Q: What does r²SCAN give for Al1 Au1 Sc1 (No. 190) ((10-10) biaxial strain, ε = +0.8%)?
A: The volume is 18.6 Å³/atom.

Task: estimate the HSE06+D3 result for C10H10Br2O2 (No. 9).
Answer: a 5.387 Å, b-axis lattice constant 18.06 Å, length of lattice vector c 11.39 Å, density 1.968 g/cm^3, average nearest-neighbour interatomic distance 1.218 Å and lattice angle β of the conventional cell 101.2 degrees
In experiments on it, a = 5.451, b = 18.595, c = 11.426 Å (single crystal, 295 K, single-crystal diffraction, on the paper's own axes).